PbRuO3 in No. 221 / PW91 / total magnetic moment per atom: 0.30 Bohr magnetons per atom
CuGaSi in No. 129, -4.5% biaxial strain in the (001) plane / DFT-LDA (remark: doubtful) / energy relative to the unstrained structure: 13.86 meV atom⁻¹
BaCaZr2O6 in No. 123 / HSE06@PBE / theoretical Eg^dir: 5.138 eV
TiCr3N4 in No. 221 / WC (remark: not the ground state) / total magnetic moment per atom: 0.89 Bohr magnetons per atom
zinc-blende GaN in F-43m / GW (G0W0 from LDA) / theoretical Eg^dir: 3.067 eV; vs expt.: band gap = 3.24 eV (zincblende, 300 K, direct)
YScIn2N4 in No. 10 / DFT (PBEsol) / lattice parameter a: 5.590 Å / b-axis length: 3.328 Å / c: 5.760 Å / mass density: 6.922 g/cm^3 / mean distance to the closest neighbouring atom: 2.300 Å / ∠(a, c) of the conventional cell: 110.1 deg
TiSi3O8 in P3m1, +1.2% uniaxial strain along [1-100] / DFT (PBEsol) / atomic volume: 18.8 Å^3/atom
In in Pm-3m / PET-MAD-S 1.6 (machine-learned potential) / atomic volume: 27.7 Å^3/atom; vs expt.: In (I4/mmm): volume = 26.14 Å³/atom (diffraction)
sellaite (MgF2) / DFT (PBE) / εs: 5.4; vs expt.: static permittivity = 5.5
GaBPSb in No. 156 / GLLB-SC / theoretical band gap: 1.07 eV
Sn3Ge3N8 in No. 44 / HSE06@PBE / theoretical band gap: 1.26 eV
ScNiP in No. 216 / hybrid DFT (HSE06) / theoretical Eg^dir: 1.667 eV
Nb2WMoS8 in No. 25 / GFN1-xTB (tight binding) (remark: doubtful: it relaxed to a cell whose proportions differ from the given one's by over 8%) / bulk modulus: 55 GPa
BiAsS3, ultrathin sheet / HSE06@PBE / theoretical Eg^dir: 2.104 eV
NiClI, ultrathin sheet, +2.4% biaxial strain in its plane / LDA+U (remark: doubtful) / maximum atom-resolved spin moment: 1.538 μ_B
hexagonal BaTiO3 in No. 194, +1% uniaxial strain along [0001] / rigid-ion Morse (force field) / energy relative to the unstrained structure: 1.174 meV atom⁻¹ / longitudinal stress in uniaxial tension (+) or compression (−): 2.813 GPa
GaAlPSb in No. 25 / DFT-LDA (remark: without LO-TO splitting) / highest Γ-point phonon frequency: 406 cm⁻¹
NiAs-type RhTe / PET-OMAD-S (machine-learned potential) / atomic volume: 19.7 Å^3/atom; vs expt.: volume = 19.51 Å³/atom (diffraction)
Mo2SiGe3 in No. 6, +2% biaxial strain in the (001) plane / DFT (r2SCAN) / atomic volume: 15.8 Å^3/atom
Sn in No. 206 / TPSS / atomic volume: 32.4 Å^3/atom; vs expt.: Sn (I41/amd): volume = 27.05 Å³/atom (diffraction)
Ga4N2PAs in No. 6, +0.8% biaxial strain in the (010) plane / DFT (PBEsol) / longest P bond length in the first coordination shell: 2.400 Å / perpendicular strain ε⊥ along the (010) normal: -0.575 %
Fe9CoPt2 in No. 10, +1.2% shear strain between [001] and [010] / EAM (force field) / energy relative to the unstrained structure: 0.542 meV atom⁻¹ / σ_shear: 1.256 GPa
Zn5Se2Te3 in No. 160 / DFT (PBE) / electron band mass: 0.08 m₀
Sn3Se2 in No. 11 / DFT (PBE) / ΔHf: -0.19 eV/atom